{"formula": "rutile SnO2", "sg": "P42/mnm", "case": "-3% biaxial strain in the (001) plane", "xc": "HSE06+D3(BJ)", "calculated energy band gap [eV]": 3.07, "measured": "SnO2 (P42/mnm): band gap = 3.5 eV (n-type electrode)"}
{"formula": "LiCd", "sg": "#227", "case": "on the lattice of LiAl", "xc": "DFT-PBEsol", "calculated energy band gap [eV]": 0.00}
{"formula": "GaAl₂SbP₂", "sg": "#156", "xc": "DFT-PBEsol", "calculated energy band gap [eV]": 0.00}
{"formula": "zinc-blende AlN", "xc": "DFT-PBEsol", "calculated energy band gap [eV]": 3.18, "measured": "band gap = 5.4 eV (zincblende, indirect)"}
{"formula": "CsBrF₆", "sg": "#148", "xc": "PBE0@PBE", "calculated energy band gap [eV]": 6.09}
{"formula": "MgZnSSe", "sg": "#156", "case": "at 6 GPa", "xc": "LDA (VWN)", "calculated energy band gap [eV]": 1.77}
{"formula": "ScGaAlN₃", "sg": "#107", "case": "+4.5% shear strain between [110] and [001]", "xc": "WC", "calculated energy band gap [eV]": 0.71}
{"formula": "rock-salt SrSe", "case": "-3.6% biaxial strain in the (001) plane", "xc": "mBJ", "calculated energy band gap [eV]": 2.86, "measured": "unstrained SrSe (NaCl type, Fm-3m): optical gap = 3.73 eV (300 K, absorption edge)"}
{"formula": "SrZn₂Sb₂", "sg": "#164", "case": "+3% biaxial strain in the (0001) plane", "xc": "DFT-PBE", "calculated energy band gap [eV]": 0.00, "measured": "unstrained SrZn2Sb2 (P-3m1): band gap = 0.27 eV (polycrystal, thermal gap from the Seebeck maximum)"}
{"formula": "CaAlSiH", "sg": "#156", "case": "-2% biaxial strain in the (0001) plane", "xc": "HSE06@PBE", "calculated energy band gap [eV]": 0.87}
{"formula": "cubic BAs", "sg": "#216", "case": "+2.4% biaxial strain in the (111) plane", "xc": "GFN1-xTB (tight binding)", "calculated energy band gap [eV]": 1.17, "measured": "unstrained BAs (cubic (zinc blende), F-43m): band gap = 1.82 eV (single crystal, 300 K, UV-visible absorption)"}
{"formula": "rock-salt ZnO", "xc": "r²SCAN+rVV10", "calculated energy band gap [eV]": 1.52, "measured": "ZnO (P63mc): band gap = 3.2 eV (bulk)"}